DFT results

Within r2SCAN, Ba2CaMnSe4 (P2/m) is found to have a largest atomic moment of 4.60 μB, a magnetisation of 0.00 T and a lead of parallel spins over the best other order of -1 meV per magnetic atom. BaNi3Se4 (C2/m) was studied in r2SCAN, where its volume equals 24.2 Å³/atom. Zr2TiN4 (Fd-3m) was studied in r2SCAN, where its volume equals 12.8 Å³/atom. O6SiZr2 (P4_2/mnm) was studied in r2SCAN, where its density equals 5.14 g/cm³, its energy above competing phases equals 223 meV/atom and its cohesive energy equals 6.98 eV/atom. Within r2SCAN, Ni2VW (R-3m) (remark: the magnetic order is undecided) is found to have a largest atomic moment of 0.57 μB, a magnetisation of 0.00 T, a size of the spin polarisation at Fermi level of 0.00 % and a lead of parallel spins over the best other order of -1 meV per magnetic atom. Within r²SCAN+U, Gd2Mo2O7 (I4_1/a) is found to have a net magnetic moment of 1.64 μB/atom. In experiments on Gd2Mo2O7 (cubic pyrochlore, Fd-3m), the saturation moment per atom is 1.436 μB (powder, 2.5 K, magnetisation). Within r2SCAN, C15 Ni2Zr is found to have a density of 8.39 g/cm³, an energy above competing phases of 56 meV/atom, a cohesive energy of 5.39 eV/atom and a states at Fermi level of 0.97 per eV per atom. Within r2SCAN, Zn3MnVN4 (Cmc21) is found to have a volume of 11.8 Å³/atom. Mg2Ti(CN2)N2 (Pm) was studied in r²SCAN+rVV10, where its net magnetic moment equals 0.00 μB/atom. Within r²SCAN+rVV10, AgCuFe2Te4 (I-4) is found to have a volume of 27.4 Å³/atom. Within r²SCAN+rVV10, MgNPS2 (I4_1cd) is found to have a formation energy of -0.94 eV/atom. Within r2SCAN, Cu2FNbO4 (Cmc2_1) is found to have a volume of 12.3 Å³/atom. Within r2SCAN, GeTi6 (P31m) is found to have a density of 5.12 g/cm³, an energy above competing phases of 56 meV/atom, a cohesive energy of 4.80 eV/atom and a states at Fermi level of 0.67 per eV per atom. ThSeS (Pnma) was studied in r2SCAN, where its calculated band gap equals 0.87 eV. Within r2SCAN, In2La5Ru3 (I2_13) is found to have a volume of 26.0 Å³/atom. Within r²SCAN+rVV10, the (210) CaPb3Se4 surface (Pm-3m) is found to have a surface energy of 0.54 J/m2. FO2Ta (P3_121) was studied in r2SCAN, where its bulk modulus equals 122 GPa. As measured, FO2Ta (Pm-3m) has a bulk modulus of 36 GPa. AlBi2O5 (P2_1) was studied in r²SCAN+rVV10, where its formation energy equals -1.88 eV/atom. K4CaAl2H12 (R-3m) was studied in r2SCAN, where its density equals 1.70 g/cm³, its energy above competing phases equals 37 meV/atom and its cohesive energy equals 2.48 eV/atom. GaHfO5Sc (Pnma) was studied in r²SCAN+rVV10, where its formation energy equals -3.29 eV/atom. Within r2SCAN, O6PtTi2 (P2_1/c) is found to have a density of 6.73 g/cm³, an energy above competing phases of 14 meV/atom and a cohesive energy of 5.98 eV/atom. Within r2SCAN, BaGa2O6Ti (P3m1) is found to have a net magnetic moment of 0.00 μB/atom. Within HSE06, behierite (BO4Ta) is found to have a calculated band gap of 5.26 eV. TiCuSi (Pnma) was studied in r2SCAN, where its net magnetic moment equals 0.00 μB/atom. Hf3Ti4Fe16Sb (P-43m) (double counting: fixed, bands: r2scan, kelvin: 600) was studied in r²SCAN+DMFT at 600 K with a fixed double counting, paramagnetic, where its paramagnet's gap by DMFT equals 0.0 eV, its paramagnet's largest lasting local moment along one axis by DMFT equals 0.89 μB and its largest instantaneous local moment along one axis by DMFT equals 1.97 μB. GaMoNbO7 (P-1) was studied in r²SCAN+rVV10, where its calculated band gap equals 2.96 eV. Within PBEsol, the (111) CMnMo surface (P2_1/c) is found to have a work function of 3.96 eV. Within r²SCAN+rVV10, Al2SnO5 (P21/c) is found to have a calculated band gap of 3.00 eV. MnO (P2_1/c) was studied in r²SCAN+U, where its density equals 4.23 g/cm³. As measured, MnO (manganosite, periclase group, Fm-3m) has a density of 5.365 g/cm³. Within r²SCAN+rVV10, Br2O3 (P-1) is found to have a formation energy of 0.28 eV/atom. Within r2SCAN, NO3ScY2 (R3m) is found to have a formation energy of -3.24 eV/atom. Within r²SCAN+U, CaMnO(SeO3) (P212121) is found to have a density of 3.75 g/cm³ and an energy above competing phases of 119 meV/atom.